As measured, unstrained ZnSe (P63mc) has a volume of 22.39 Å³/atom (diffraction). wurtzite zinc(II) selenide in #186 (+1.5% biaxial strain parallel to (0001)) was studied in rSCAN, where its average volume per atom equals 23 Å³ per atom.

Within GGA-PBE, Co3Ti3Ge2Si in #174 (+1% biaxial strain parallel to (0001)) is found to have a DOS within ~0.2 eV of EF of 0.835 states/eV per atom, a strain energy Es of 2.247 meV/atom and an average in-plane stress (σxx + σyy)/2 (tensile > 0) of 2.457 GPa.

Sr2SbNbO6 in #25 was studied in PW91, where its hole effective mass (harmonic mean over directions) equals 0.839 mₑ.

AuSbV2O7 in C2 (+3% biaxial strain in the (001) plane) was studied in LDA+U (remark: doubtful), where its average electron effective mass equals 1.98 mₑ.